DFT-PBE predicts that K2FeGaAs2 (space group Cmce) has a net spin moment of 0.00 μ_B/atom.
hybrid DFT (HSE06) predicts that the niobium vanadium nitride Nb₄VN₅ (space group I4/mmm) has a net spin moment of 0.20 μ_B/atom.
PW91 gives the iron platinum boride FePtB₂ (space group Amm2) a net spin moment of 0.31 μ_B/atom.
DFT (LDA) gives GeSn2Cu3O6 (space group Pmm2) (at 6 GPa) a net spin moment of 0.16 μ_B/atom.
DFT-PBE predicts that Fe3TeO6 (space group R3) has a net spin moment of 0.42 μ_B/atom.
DFT (LDA) predicts that RuCoNi intermetallic (space group I4mm) has a net spin moment of 0.37 μ_B/atom.
DFT (r2SCAN) predicts that Cr3CuN (space group P-4m2) (on the lattice of Cr3AgN) has a net spin moment of 0.00 μ_B/atom.
DFT-PBE gives the strontium vanadium sulfide SrVS₃ (space group P6₃/mmc) (with the lattice vectors of BaVS₃) a net spin moment of 0.15 μ_B/atom.
DFT-PBE predicts that the cesium cobalt chloride CsCoCl₃ (space group P6₃/mmc) (ferromagnetic configuration) has a net spin moment of 0.60 μ_B/atom.
DFT (LDA) predicts that Co₃In₂Bi₂ intermetallic (space group C2/m) has a net spin moment of 0.37 μ_B/atom.
DFT (r2SCAN) gives the zirconium vanadium lead oxide Zr₂V₆PbO₁₈ (space group P-1) a net spin moment of 0.00 μ_B/atom.
DFT (r2SCAN) gives LiCuVO4 (space group Imma) a net spin moment of 0.14 μ_B/atom. When it is measured, the saturation moment per atom is 0.1643 μB (single crystal, in a saturating field, along c, 1.3 K, pulsed-field magnetisation).
DFT-PBEsol predicts that SbFeO2F2 (space group C2/c) (at 4 GPa) has a net spin moment of 0.00 μ_B/atom.
DFT (LDA) gives VZrS₂Se₂ (space group Pm) ([001] axis strained by +2%, remaining dimensions unchanged) a net spin moment of 0.15 μ_B/atom.
PBE+U gives the indium nickel gallium oxide In₂Ni₂Ga₂O₉ (space group Pbam) a net spin moment of 0.13 μ_B/atom.
DFT-PBE predicts that Pd₄Fe₂GeSi (space group P4/mmm) (remark: not the ground state) has a net spin moment of 0.73 μ_B/atom.
DFT-PBEsol gives ZnCr2O2Se2 (space group Cm) (spins ferromagnetic) a net spin moment of 0.86 μ_B/atom.
PBE+U gives EuPd₂Ga intermetallic (space group Pnma) a net spin moment of 1.78 μ_B/atom.
AM05 predicts that the bismuth vanadium selenide BiVSe₄ (space group P-6m2) (ε_biax = +1.5% in the (0001) plane, all other strains zero) has a net spin moment of 0.15 μ_B/atom.
DFT (r2SCAN) predicts that Fe7Sn4 (space group P-6m2) has a net spin moment of 1.57 μ_B/atom.
DFT-PBE gives the mercury manganese selenide HgMnSe₂ (space group P3m1) a net spin moment of 1.25 μ_B/atom.
PBE+U predicts that RbKFeF5 (space group C2/m) has a net spin moment of 0.00 μ_B/atom.
HSEsol predicts that a sheet of manganese titanium chloride MnTiCl₆ (biaxial in-plane strain ε = +2.4%) has a net spin moment of 0.62 μ_B/atom.
SCAN predicts that MnFe₂Co intermetallic (space group Pmmm) ([100] axis strained uniaxially by -2.25%) has a net spin moment of 2.23 μ_B/atom.
DFT-PBEsol predicts that the manganese iron silicide MnFe₂Si (space group Fm-3m) ([111] axis strained uniaxially by -2%) has a net spin moment of 0.75 μ_B/atom. Measurements on unstrained MnFe2Si (Fm-3m) find a saturation moment per atom of 0.65 μB (magnetization).
DFT-PBEsol gives normal spinel Ga₂MnO₄ ([110] axis strained uniaxially by +3%) a net spin moment of 0.00 μ_B/atom.
DFT-PBE gives CsFe2In9 (space group Cmmm) a net spin moment of 0.00 μ_B/atom.
DFT-PBEsol predicts that cubic LaFeO3 (space group Pm-3m) (remark: doubtful) has a net spin moment of 0.54 μ_B/atom. In the lab, LaFeO3 (orthorhombic perovskite, Pnma) shows a saturation moment per atom of 0.0088 μB (single crystal, in a saturating field, weak ferromagnetic moment of canted antiferromagnet, bulk).
TPSS predicts that IrRhCo₂ intermetallic (space group Cm) ([010] axis strained by +2%, remaining dimensions unchanged) has a net spin moment of 0.77 μ_B/atom.
DFT-PBE gives RbFe2S3 (space group Cmcm) (+1.6% uniaxial strain along [100]) a net spin moment of 0.17 μ_B/atom.
DFT-PBEsol gives CuCrS2 (space group R3m) (+2% biaxial strain in the (0001) plane, other dimensions held) a net spin moment of 0.75 μ_B/atom.
DFT-PBEsol predicts that the manganese zinc oxide MnZnO₂ (space group P3m1) (remark: not the ground state) has a net spin moment of 1.24 μ_B/atom.